Simulation summary

| compound | space group | system | lab value | method | result |
|---|---|---|---|---|---|
| Nd8Al3N6 | No. 164 | - | - | r2SCAN, harmonic | lowest optical phonon at Γ (negative if imaginary) by r2SCAN 65 cm⁻¹; highest phonon at Γ without the LO shift by r2SCAN 470 cm⁻¹; lowest phonon among the waves that double the cell (negative if imaginary) by r2SCAN 30 cm⁻¹; most imaginary phonon (negative, or 0 if there is none) by r2SCAN 0 cm⁻¹; top of the phonon spectrum by r2SCAN 470 cm⁻¹; mean phonon frequency by r2SCAN 224 cm⁻¹ |
| Al2Cr3O12 | R-3 | - | - | r2SCAN, harmonic | lowest optical phonon at Γ (negative if imaginary) by r2SCAN 49 cm⁻¹; highest phonon at Γ without the LO shift by r2SCAN 1082 cm⁻¹; lowest phonon among the waves that double the cell (negative if imaginary) by r2SCAN 43 cm⁻¹; most imaginary phonon (negative, or 0 if there is none) by r2SCAN 0 cm⁻¹; top of the phonon spectrum by r2SCAN 1088 cm⁻¹; mean phonon frequency by r2SCAN 456 cm⁻¹ |
| MgIn9 | No. 123 | - | - | r2SCAN+rVV10, harmonic | lowest optical phonon at Γ (negative if imaginary) by r2SCAN 11 cm⁻¹; highest phonon at Γ without the LO shift by r2SCAN 198 cm⁻¹; lowest phonon among the waves that double the cell (negative if imaginary) by r2SCAN 3 cm⁻¹; top of the phonon spectrum by r2SCAN 228 cm⁻¹ |
| Ba5Sb2O2 | No. 123 | - | - | r2SCAN, harmonic | lowest optical phonon at Γ (negative if imaginary) by r2SCAN 45 cm⁻¹; highest phonon at Γ without the LO shift by r2SCAN 357 cm⁻¹; lowest phonon among the waves that double the cell (negative if imaginary) by r2SCAN 17 cm⁻¹; most imaginary phonon (negative, or 0 if there is none) by r2SCAN 0 cm⁻¹; top of the phonon spectrum by r2SCAN 357 cm⁻¹; mean phonon frequency by r2SCAN 115 cm⁻¹ |
| Ca4SiTe2 | No. 122 | - | - | r2SCAN, harmonic | lowest optical phonon at Γ (negative if imaginary) by r2SCAN 68 cm⁻¹; highest phonon at Γ without the LO shift by r2SCAN 261 cm⁻¹; lowest phonon among the waves that double the cell (negative if imaginary) by r2SCAN 48 cm⁻¹; most imaginary phonon (negative, or 0 if there is none) by r2SCAN 0 cm⁻¹; top of the phonon spectrum by r2SCAN 296 cm⁻¹; mean phonon frequency by r2SCAN 143 cm⁻¹ |
| Zn16S15 | No. 217 | - | - | r2SCAN, harmonic | lowest optical phonon at Γ (negative if imaginary) by r2SCAN 32 cm⁻¹; highest phonon at Γ without the LO shift by r2SCAN 344 cm⁻¹; lowest phonon among the waves that double the cell (negative if imaginary) by r2SCAN 24 cm⁻¹; most imaginary phonon (negative, or 0 if there is none) by r2SCAN 0 cm⁻¹; top of the phonon spectrum by r2SCAN 345 cm⁻¹; mean phonon frequency by r2SCAN 209 cm⁻¹ |
| KZr2Se4 | No. 63 | - | - | r2SCAN+rVV10, harmonic | lowest optical phonon at Γ (negative if imaginary) by r2SCAN 37 cm⁻¹; highest phonon at Γ without the LO shift by r2SCAN 244 cm⁻¹; lowest phonon among the waves that double the cell (negative if imaginary) by r2SCAN 25 cm⁻¹; most imaginary phonon (negative, or 0 if there is none) by r2SCAN 0 cm⁻¹; top of the phonon spectrum by r2SCAN 244 cm⁻¹; mean phonon frequency by r2SCAN 140 cm⁻¹ |
| KGa2Mo6N9 | No. 174 | - | - | r2SCAN, harmonic | lowest optical phonon at Γ (negative if imaginary) by r2SCAN 116 cm⁻¹; highest phonon at Γ without the LO shift by r2SCAN 780 cm⁻¹; lowest phonon among the waves that double the cell (negative if imaginary) by r2SCAN 41 cm⁻¹; most imaginary phonon (negative, or 0 if there is none) by r2SCAN 0 cm⁻¹; top of the phonon spectrum by r2SCAN 780 cm⁻¹; mean phonon frequency by r2SCAN 397 cm⁻¹ |
| ordered Cs0.5Rb0.5Hf2Zr2N5 | No. 10 | - | - | r2SCAN+rVV10, harmonic | lowest optical phonon at Γ (negative if imaginary) by r2SCAN 53 cm⁻¹; highest phonon at Γ without the LO shift by r2SCAN 651 cm⁻¹; lowest phonon among the waves that double the cell (negative if imaginary) by r2SCAN 24 cm⁻¹; most imaginary phonon (negative, or 0 if there is none) by r2SCAN 0 cm⁻¹; top of the phonon spectrum by r2SCAN 664 cm⁻¹; mean phonon frequency by r2SCAN 322 cm⁻¹ |
| K2ZnZrSe3S | No. 6 | - | - | r2SCAN+rVV10, harmonic | lowest optical phonon at Γ (negative if imaginary) by r2SCAN 45 cm⁻¹; highest phonon at Γ without the LO shift by r2SCAN 297 cm⁻¹; lowest phonon among the waves that double the cell (negative if imaginary) by r2SCAN 26 cm⁻¹; most imaginary phonon (negative, or 0 if there is none) by r2SCAN 0 cm⁻¹; top of the phonon spectrum by r2SCAN 309 cm⁻¹; mean phonon frequency by r2SCAN 145 cm⁻¹ |
| KHf2Se4 | No. 63 | - | - | r2SCAN+rVV10, harmonic | lowest optical phonon at Γ (negative if imaginary) by r2SCAN 28 cm⁻¹; highest phonon at Γ without the LO shift by r2SCAN 235 cm⁻¹; lowest phonon among the waves that double the cell (negative if imaginary) by r2SCAN 11 cm⁻¹; most imaginary phonon (negative, or 0 if there is none) by r2SCAN 0 cm⁻¹; top of the phonon spectrum by r2SCAN 243 cm⁻¹; mean phonon frequency by r2SCAN 130 cm⁻¹ |
| Ti9Ru15Ge8 | F-43m | - | - | r2SCAN, harmonic | lowest optical phonon at Γ (negative if imaginary) by r2SCAN 139 cm⁻¹; highest phonon at Γ without the LO shift by r2SCAN 332 cm⁻¹; lowest phonon among the waves that double the cell (negative if imaginary) by r2SCAN 78 cm⁻¹; most imaginary phonon (negative, or 0 if there is none) by r2SCAN 0 cm⁻¹; top of the phonon spectrum by r2SCAN 343 cm⁻¹; mean phonon frequency by r2SCAN 206 cm⁻¹ |
| Ti9Si2C8 | No. 164 | - | - | r2SCAN, harmonic | lowest optical phonon at Γ (negative if imaginary) by r2SCAN 65 cm⁻¹; highest phonon at Γ without the LO shift by r2SCAN 737 cm⁻¹; lowest phonon among the waves that double the cell (negative if imaginary) by r2SCAN 33 cm⁻¹; most imaginary phonon (negative, or 0 if there is none) by r2SCAN 0 cm⁻¹; top of the phonon spectrum by r2SCAN 740 cm⁻¹; mean phonon frequency by r2SCAN 420 cm⁻¹ |
| yttrium orthoaluminate | No. 167 | - | - | r2SCAN, harmonic | lowest optical phonon at Γ (negative if imaginary) by r2SCAN 33 cm⁻¹; highest phonon at Γ without the LO shift by r2SCAN 780 cm⁻¹; lowest phonon among the waves that double the cell (negative if imaginary) by r2SCAN 57 cm⁻¹; most imaginary phonon (negative, or 0 if there is none) by r2SCAN 0 cm⁻¹; top of the phonon spectrum by r2SCAN 790 cm⁻¹; mean phonon frequency by r2SCAN 401 cm⁻¹ |
| ThAl4C4 | I4/m | - | - | r2SCAN, harmonic | lowest optical phonon at Γ (negative if imaginary) by r2SCAN -21 cm⁻¹; highest phonon at Γ without the LO shift by r2SCAN 811 cm⁻¹; lowest phonon among the waves that double the cell (negative if imaginary) by r2SCAN -28 cm⁻¹; most imaginary phonon (negative, or 0 if there is none) by r2SCAN -28 cm⁻¹; top of the phonon spectrum by r2SCAN 821 cm⁻¹ |
| beryllium sulfate | No. 148 | - | - | r2SCAN+rVV10, harmonic | lowest optical phonon at Γ (negative if imaginary) by r2SCAN 119 cm⁻¹; highest phonon at Γ without the LO shift by r2SCAN 1258 cm⁻¹; lowest phonon among the waves that double the cell (negative if imaginary) by r2SCAN 26 cm⁻¹; most imaginary phonon (negative, or 0 if there is none) by r2SCAN 0 cm⁻¹; top of the phonon spectrum by r2SCAN 1372 cm⁻¹; mean phonon frequency by r2SCAN 599 cm⁻¹ |
| LaNiZn | C2/m | - | - | r2SCAN, harmonic | lowest optical phonon at Γ (negative if imaginary) by r2SCAN 47 cm⁻¹; highest phonon at Γ without the LO shift by r2SCAN 228 cm⁻¹; lowest phonon among the waves that double the cell (negative if imaginary) by r2SCAN 27 cm⁻¹; most imaginary phonon (negative, or 0 if there is none) by r2SCAN 0 cm⁻¹; top of the phonon spectrum by r2SCAN 229 cm⁻¹; mean phonon frequency by r2SCAN 119 cm⁻¹ |
| CsSc2Zr14Ga4Si10Sb2 | No. 65 | - | - | r2SCAN, harmonic | lowest optical phonon at Γ (negative if imaginary) by r2SCAN 18 cm⁻¹; highest phonon at Γ without the LO shift by r2SCAN 377 cm⁻¹; lowest phonon among the waves that double the cell (negative if imaginary) by r2SCAN 8 cm⁻¹; most imaginary phonon (negative, or 0 if there is none) by r2SCAN 0 cm⁻¹; top of the phonon spectrum by r2SCAN 395 cm⁻¹; mean phonon frequency by r2SCAN 211 cm⁻¹ |
| OsSi2P4 | No. 7 | - | - | r2SCAN, harmonic | lowest optical phonon at Γ (negative if imaginary) by r2SCAN 112 cm⁻¹; highest phonon at Γ without the LO shift by r2SCAN 557 cm⁻¹; lowest phonon among the waves that double the cell (negative if imaginary) by r2SCAN 81 cm⁻¹; most imaginary phonon (negative, or 0 if there is none) by r2SCAN 0 cm⁻¹; top of the phonon spectrum by r2SCAN 562 cm⁻¹; mean phonon frequency by r2SCAN 331 cm⁻¹ |
| Sn5O6 | No. 14 | - | - | r2SCAN+rVV10, harmonic | lowest optical phonon at Γ (negative if imaginary) by r2SCAN 27 cm⁻¹; highest phonon at Γ without the LO shift by r2SCAN 712 cm⁻¹; lowest phonon among the waves that double the cell (negative if imaginary) by r2SCAN -12 cm⁻¹; most imaginary phonon (negative, or 0 if there is none) by r2SCAN -12 cm⁻¹; top of the phonon spectrum by r2SCAN 714 cm⁻¹ |
| Y2ZrO4F2 | No. 164 | - | - | r2SCAN+rVV10, harmonic | lowest optical phonon at Γ (negative if imaginary) by r2SCAN 107 cm⁻¹; highest phonon at Γ without the LO shift by r2SCAN 599 cm⁻¹; lowest phonon among the waves that double the cell (negative if imaginary) by r2SCAN -30 cm⁻¹; most imaginary phonon (negative, or 0 if there is none) by r2SCAN -30 cm⁻¹; top of the phonon spectrum by r2SCAN 645 cm⁻¹ |
| LiLa3SnTe3 | No. 11 | element: Li | - | r2SCAN, harmonic | lowest optical phonon at Γ (negative if imaginary) by r2SCAN 37 cm⁻¹; highest phonon at Γ without the LO shift by r2SCAN 203 cm⁻¹; lowest phonon among the waves that double the cell (negative if imaginary) by r2SCAN 14 cm⁻¹; most imaginary phonon (negative, or 0 if there is none) by r2SCAN 0 cm⁻¹; top of the phonon spectrum by r2SCAN 212 cm⁻¹; mean phonon frequency by r2SCAN 99 cm⁻¹ |
| K3Fe2Co10As36 | No. 147 | - | - | r2SCAN, harmonic | lowest optical phonon at Γ (negative if imaginary) by r2SCAN 103 cm⁻¹; highest phonon at Γ without the LO shift by r2SCAN 313 cm⁻¹; lowest phonon among the waves that double the cell (negative if imaginary) by r2SCAN 59 cm⁻¹; most imaginary phonon (negative, or 0 if there is none) by r2SCAN 0 cm⁻¹; top of the phonon spectrum by r2SCAN 316 cm⁻¹; mean phonon frequency by r2SCAN 207 cm⁻¹ |
| Sc2SnS4 | Cmcm | - | - | r2SCAN, harmonic | lowest optical phonon at Γ (negative if imaginary) by r2SCAN -68 cm⁻¹; highest phonon at Γ without the LO shift by r2SCAN 357 cm⁻¹; lowest phonon among the waves that double the cell (negative if imaginary) by r2SCAN -65 cm⁻¹; most imaginary phonon (negative, or 0 if there is none) by r2SCAN -68 cm⁻¹; top of the phonon spectrum by r2SCAN 366 cm⁻¹ |
| tin monosulfide | No. 198 | - | - | r2SCAN+rVV10, harmonic | lowest optical phonon at Γ (negative if imaginary) by r2SCAN 53 cm⁻¹; highest phonon at Γ without the LO shift by r2SCAN 254 cm⁻¹; lowest phonon among the waves that double the cell (negative if imaginary) by r2SCAN 27 cm⁻¹; most imaginary phonon (negative, or 0 if there is none) by r2SCAN 0 cm⁻¹; top of the phonon spectrum by r2SCAN 295 cm⁻¹; mean phonon frequency by r2SCAN 152 cm⁻¹ |
| bismuth niobate | No. 15 | - | BiNbO4 (Pnna): highest zone-centre phonon 894 cm⁻¹ (powder, Raman scattering at room temperature) | r2SCAN, harmonic | lowest optical phonon at Γ (negative if imaginary) by r2SCAN 68 cm⁻¹; highest phonon at Γ without the LO shift by r2SCAN 759 cm⁻¹; lowest phonon among the waves that double the cell (negative if imaginary) by r2SCAN 40 cm⁻¹; most imaginary phonon (negative, or 0 if there is none) by r2SCAN 0 cm⁻¹; top of the phonon spectrum by r2SCAN 791 cm⁻¹; mean phonon frequency by r2SCAN 321 cm⁻¹ |
| ordered Hf0.5Ti0.5O2 | No. 146 | - | - | r2SCAN, harmonic | lowest optical phonon at Γ (negative if imaginary) by r2SCAN 92 cm⁻¹; highest phonon at Γ without the LO shift by r2SCAN 788 cm⁻¹; lowest phonon among the waves that double the cell (negative if imaginary) by r2SCAN 57 cm⁻¹; most imaginary phonon (negative, or 0 if there is none) by r2SCAN 0 cm⁻¹; top of the phonon spectrum by r2SCAN 803 cm⁻¹; mean phonon frequency by r2SCAN 380 cm⁻¹ |
| Ag2Pd2O7 | No. 227 | - | - | r2SCAN, harmonic | lowest optical phonon at Γ (negative if imaginary) by r2SCAN 114 cm⁻¹; highest phonon at Γ without the LO shift by r2SCAN 695 cm⁻¹; lowest phonon among the waves that double the cell (negative if imaginary) by r2SCAN 61 cm⁻¹; most imaginary phonon (negative, or 0 if there is none) by r2SCAN 0 cm⁻¹; top of the phonon spectrum by r2SCAN 714 cm⁻¹; mean phonon frequency by r2SCAN 347 cm⁻¹ |
| Nb11VB23H | No. 1 | element: H | - | r2SCAN, harmonic | lowest optical phonon at Γ (negative if imaginary) by r2SCAN 129 cm⁻¹; highest phonon at Γ without the LO shift by r2SCAN 1460 cm⁻¹; lowest phonon among the waves that double the cell (negative if imaginary) by r2SCAN 70 cm⁻¹; most imaginary phonon (negative, or 0 if there is none) by r2SCAN 0 cm⁻¹; top of the phonon spectrum by r2SCAN 1461 cm⁻¹; mean phonon frequency by r2SCAN 495 cm⁻¹ |
| CsZr4N5 | No. 166 | - | - | r2SCAN+rVV10, harmonic | lowest optical phonon at Γ (negative if imaginary) by r2SCAN 51 cm⁻¹; highest phonon at Γ without the LO shift by r2SCAN 586 cm⁻¹; lowest phonon among the waves that double the cell (negative if imaginary) by r2SCAN 27 cm⁻¹; most imaginary phonon (negative, or 0 if there is none) by r2SCAN 0 cm⁻¹; top of the phonon spectrum by r2SCAN 623 cm⁻¹; mean phonon frequency by r2SCAN 321 cm⁻¹ |
| Li2PtAl2 | No. 166 | - | - | r2SCAN, harmonic | lowest optical phonon at Γ (negative if imaginary) by r2SCAN 187 cm⁻¹; highest phonon at Γ without the LO shift by r2SCAN 433 cm⁻¹; lowest phonon among the waves that double the cell (negative if imaginary) by r2SCAN 68 cm⁻¹; most imaginary phonon (negative, or 0 if there is none) by r2SCAN 0 cm⁻¹; top of the phonon spectrum by r2SCAN 445 cm⁻¹; mean phonon frequency by r2SCAN 265 cm⁻¹ |
| Y5AlSi6O21 | No. 5 | - | - | r2SCAN, harmonic | lowest optical phonon at Γ (negative if imaginary) by r2SCAN 65 cm⁻¹; highest phonon at Γ without the LO shift by r2SCAN 1088 cm⁻¹; lowest phonon among the waves that double the cell (negative if imaginary) by r2SCAN 50 cm⁻¹; most imaginary phonon (negative, or 0 if there is none) by r2SCAN 0 cm⁻¹; top of the phonon spectrum by r2SCAN 1124 cm⁻¹; mean phonon frequency by r2SCAN 463 cm⁻¹ |